Calculated properties

With HSE06@PBE, we obtain for epsilon-gallium(II) telluride (space group #187) a theoretical smallest valence-to-conduction band gap at the same k-point of 1.062 eV. Measurements on GaTe (P63/mmc) find a smallest direct gap of 1.45 eV (film, optical transmission).

Calculations on Si5GeN8 (space group #9) (sheared by +4.5% between the [001] and [010] axes) with GFN1-xTB (tight binding) yield a theoretical smallest valence-to-conduction band gap at the same k-point of 4.059 eV.